{"formula": "hexagonal Sc2TaAsN4", "sg": "P-6m2, no. 187", "xc": "PET-MAD-S 1.6 (machine-learned potential)", "remark": "without LO-TO splitting", "highest optical phonon frequency at Γ [cm⁻¹]": 686}
{"formula": "LiF (lithium fluoride)", "xc": "GGA-PBEsol", "V/N [Å³/atom]": 8.3, "experiment": "volume 8.17 Å³/atom (diffraction)"}
{"formula": "RuCoB", "sg": "Fmmm", "case": "on the lattice of FeCoB", "xc": "revPBE", "total magnetic moment per atom [μ_B/atom]": 0.41}
{"formula": "monoclinic Ga2SbBr", "sg": "Cm, no. 8", "xc": "PBE+D3(BJ)", "computed direct band gap [eV]": 0.642}
{"formula": "cuprite (red copper oxide)", "case": "biaxially strained by +1.6% in the (110) plane", "xc": "rigid-ion Morse (force field)", "energy difference ΔE with respect to the unstrained lattice [meV per atom]": 1.542, "mean in-plane stress σ∥ (positive = tensile) [GPa]": 1.226}
{"formula": "trigonal NbPt3SSe7", "sg": "P3m1, no. 156", "xc": "DFT-LDA", "formation energy per atom [eV per atom]": -0.49}
{"formula": "CsCl-type caesium iodide", "sg": "Pm-3m, no. 221", "xc": "PW91", "computed E_gap [eV]": 3.71, "experiment": "band gap 6.2 eV"}
{"formula": "tetragonal strontium hafnium oxide", "case": "-2.25% biaxial strain parallel to (001), zero out-of-plane strain", "xc": "MACE-MPA-0+D3(BJ) (machine-learned potential)", "energy difference ΔE with respect to the unstrained lattice [meV per atom]": 16.03, "mean in-plane stress σ∥ (positive = tensile) [GPa]": -8.823}
{"formula": "trigonal Ga2PAs", "sg": "P3m1, no. 156", "case": "biaxially strained by -1% in the (10-10) plane", "xc": "GW (G0W0@PBE)", "computed direct band gap [eV]": 1.488, "experiment": "GaP0.5As0.5 (alloy, F-43m): smallest direct gap 2.04 eV (polycrystal, 1e+17 carriers per cm³, 300 K, electroreflectance)"}
{"formula": "cubic K2NaCrF6", "sg": "Fm-3m, no. 225", "xc": "LAK", "V/N [Å³/atom]": 13.8, "experiment": "volume 14.17 Å³/atom (293 K, diffraction)"}
{"formula": "trigonal TiSiC2", "sg": "P3m1, no. 156", "xc": "GGA-PBE", "volumetric mass density [g/cm3]": 3.504, "nearest-neighbor distance averaged over all atoms [angstrom]": 1.936, "unit-cell parameter a [angstrom]": 3.205, "c [angstrom]": 15.98, "average Ti-site bond length (4 nearest neighbors) [angstrom]": 2.024}
{"formula": "trigonal MgGeN2 (magnesium germanium nitride)", "sg": "P3m1, no. 156", "xc": "GGA-PBEsol", "unit-cell parameter a [angstrom]": 3.210, "c [angstrom]": 5.372, "volumetric mass density [g/cm3]": 4.328, "nearest-neighbor distance averaged over all atoms [angstrom]": 1.876, "experiment": "MgGeN2 (Pna21): density 4.41 g/cm³ (X-ray density, X-ray powder diffraction)"}
{"formula": "LaPd2As2", "sg": "P4/mmm", "xc": "PET-OMat-S (machine-learned potential)", "remark": "without LO-TO splitting", "highest optical phonon frequency at Γ [cm⁻¹]": 201}
{"formula": "monoclinic TaW4", "sg": "C2/m, no. 12", "xc": "GGA-PBE", "electronic DOS in a window of about ±0.2 eV centered on the Fermi energy [states/eV per atom]": 0.374}
{"formula": "monoclinic Ta2O5 (ditantalum pentoxide)", "sg": "Cm, no. 8", "case": "+1.6% strain along the [001] axis, no transverse cell relaxation", "xc": "GGA-PBE", "electron effective mass [m0]": 2.25}
{"formula": "monoclinic Y2GeSiO7", "sg": "Cm, no. 8", "case": "-1.5% strain along the [001] axis, no transverse cell relaxation", "xc": "GGA-PBE", "nearest-neighbor distance averaged over all atoms [angstrom]": 1.790, "minimum first-shell distance around Si [angstrom]": 1.642, "longest Si bond length in the first coordination shell [angstrom]": 1.653}